Calculated properties

Task: estimate the DFT-PBEsol result for the neutral V_Sc defect (next to 12 Fe, 3 Mg and 1 Sc) in rhombohedral intermetallic MgSc3Fe8 (R3m) (relative to the pure elements, supercell of 36 atoms).
Answer: energy of formation 3.92 eV

Q: What does r2SCAN+D3(BJ) give for an isolated sheet of orthorhombic NbO2I (Pnma) (2-layer stack)?
A: The spectral absorptance of the suspended film at a wavelength of 589 nm is 3.618 % and the spectral absorptance of the suspended film at a wavelength of 193 nm is 28.86 %.

Task: estimate the DFT-PBEsol result for monoclinic intermetallic AuCu2NiSn2 (C2/m).
Answer: minimum optical phonon frequency ω_min at the Γ point (imaginary modes negative) 29.59 cm^-1

Q: What does DFT-HSE06 give for the (11-20) surface of Mg2BiN (R-3m) (6.6 Å film)?
A: The electron affinity χ is 3.48 eV.

Task: estimate the DFT-r2SCAN result for orthorhombic ZrPdSb (zirconium palladium antimonide) (Pnma).
Answer: formation enthalpy -0.81 eV atom⁻¹

Q: What does r2SCAN+D3(BJ) give for the (001) face of monoclinic RhNbO4 (rhodium niobium oxide) (P2/c) (7.7 Å thick film)?
A: The calculated band gap is 0.36 eV.

Q: What does DFT-PBEsol give for the neutral Vac_W defect (site 1 of 3) in trigonal VW3CN3 (P3m1) (periodic cell with 32 atoms)?
A: The mean density of states in a window of roughly ±0.4 eV centred on E_F is 0.399 states/eV per atom.

Q: What does r2SCAN+SOC give for the Ti_Sc defect in cubic intermetallic ScTaCr4 (F-43m) (1 out of 4)?
A: The energy of substitution is -0.77 eV.

Task: estimate the DFT-HSE06 result for the O_F defect (next to 2 Co) in weberite-type Ag2CoAlF7 (1 out of 28).
Answer: a-axis length 7.202 angstrom, lattice parameter b 10.27 angstrom, length of lattice vector c 7.720 angstrom, mean dopant-site bond length (CN = 2) 1.836 angstrom and relative variation of the volume per atom -0.460 %

Task: estimate the DFT (LDA) result for the (100) face of monoclinic Ge3Si (P21/m) (H-terminated 13.7 Å slab) (remark: doubtful: it includes the strain energy of another functional's geometry).
Answer: surface formation energy with respect to the bulk and H2 molecules 0.282 J/m2

Q: What does DFT-PBEsol give for a (100)-cut slab of intermetallic CaMg2Cu4 (slab thickness of about 13 Å, indexed in the ordered cell, Cu atoms nearest the surface replaced with Co)?
A: The mean density of states in a window of roughly ±0.2 eV centred on E_F is 0.643 states/eV per atom, the spin polarization near E_F is -36.29 % and the maximum local spin moment is 1.634 Bohr magnetons.

Task: estimate the HSEsol result for the (11-20) face of hexagonal Nb4AuSiC2 (P-6m2) (7.9 Å thick film).
Answer: calculated band gap 0.00 eV

Q: What does DFT-r2SCAN give for trigonal intermetallic Y3Pd2Sn3 (P31m)?
A: The mean density of states in a window of roughly ±0.4 eV centred on E_F is 0.470 states/eV per atom.

Q: What does MS-PBEl give for the Sn_Ge defect in orthorhombic Sr3GeO (Pnma) (1 out of 8)?
A: The calculated largest energy gap near the Fermi level is 0.470 eV and the calculated occupied-unoccupied gap is 0.470 eV.

Q: What does B3LYP give for rhombohedral Ba2LaRuO6 (barium lanthanum ruthenium oxide) (R-3)?
A: The calculated largest energy gap near the Fermi level is 2.411 eV, the calculated occupied-unoccupied gap is 2.411 eV and the maximum local spin moment is 2.143 Bohr magnetons.
In experiments on Ba2LaRuO6 (P-1), the ordered moment is 1.96 μB (powder, for Ru, neutron diffraction).

Task: estimate the DFT-r2SCAN result for the (110) surface of Fe3Al2B2 (Cmmm) (8.5 Å film).
Answer: calculated band gap 0.00 eV

Task: estimate the DFT-PBEsol result for Hf4NO (P21/c) (remark: without LO-TO splitting).
Answer: highest optical phonon frequency at Γ 541 cm^-1

Task: estimate the HSE12s result for the (110) face of orthorhombic SrCa3Ge2 (strontium calcium germanide) (Pmc21) (8.5 Å thick film).
Answer: electron affinity χ 2.24 eV

Q: What does DFT-PBEsol give for the Cd_Ga defect in tetragonal Ag2GaBO4 (I-4) (1 out of 5)?
A: The energy of substitution is 3.09 eV.

Task: estimate the PET-MAD-S 1.6 (machine-learned potential) result for the (100) face of tetragonal SrPdAuAs2 (strontium palladium gold arsenide) (P4/nmm) (8.9 Å thick film).
Answer: surface energy 0.67 J/m2

Task: estimate the r2SCAN+rVV10 result for a sheet of GeS (P3m1) (3 layers).
Answer: cleaving energy 0.34 J/m2

Q: What does DFT-r2SCAN give for Se substituting for Nb in KNbO3 (Amm2) (1 in 6)?
A: The energy of substitution is 9.56 eV.

Q: What does optB88-vdW give for the (110) surface of Zr4PtCu (P4/mmm) (7.0 Å film) (remark: doubtful: it includes the strain energy of another functional's geometry)?
A: The surface energy is 1.90 J/m2.

Q: What does DFT-HSE06 give for the neutral V_Sn defect (site 1 of 3) in tetragonal intermetallic Sr2CaZn3Sn4 (P-4m2) (relative to the pure elements, supercell of 30 atoms) (remark: doubtful: it includes the strain energy of another functional's geometry)?
A: The energy of formation is 0.72 eV.

Q: What does DFT (LDA) give for the Bi_Ge defect in rhombohedral IrNiGe2Si2 (R-3m) (1 out of 8) (remark: doubtful: it includes the strain energy of another functional's geometry)?
A: The energy of substitution is 1.72 eV.

Q: What does DFT-r2SCAN give for the (010) face of monoclinic Fe2Hf3Si4 (iron hafnium silicide) (C2/m) (3.9 Å thick film)?
A: The vacuum work function is 4.34 eV.

Q: What does DFT-r2SCAN give for Mg4Al2Ta2SeN7 (Cc) (middle pair)?
A: The shortest Se–Se distance is 4.834 angstrom.

Task: estimate the DFT-PBEsol result for the (100) face of tetragonal intermetallic MoRh4Pt4 (I4/mmm) (12.2 Å thick film).
Answer: mean density of states in a window of roughly ±0.2 eV centred on E_F 1.243 states/eV per atom

Task: estimate the DFT-HSE06 result for the neutral V_O defect in rhombohedral Zr6AlO (zirconium aluminum oxide) (R-3) (periodic cell with 32 atoms).
Answer: mean density of states in a window of roughly ±0.4 eV centred on E_F 0.697 states/eV per atom

Task: estimate the DFT-HSE06 result for the (10-10) face of trigonal intermetallic Fe3Co2Pt (P-3m1) (7.0 Å thick film).
Answer: magnetic moment per atom 2.31 μ_B/atom

Task: estimate the HISS result for Li substituting for Mg in MgScZnIn (F-43m) (1 in 8).
Answer: mean density of states in a window of roughly ±0.4 eV centred on E_F 0.268 states/eV per atom

Q: What does DFT-HSE06 give for the (100) surface of BaSr4Ca8 (C2/m) (18.9 Å film)?
A: The mean density of states in a window of roughly ±0.2 eV centred on E_F is 1.064 states/eV per atom.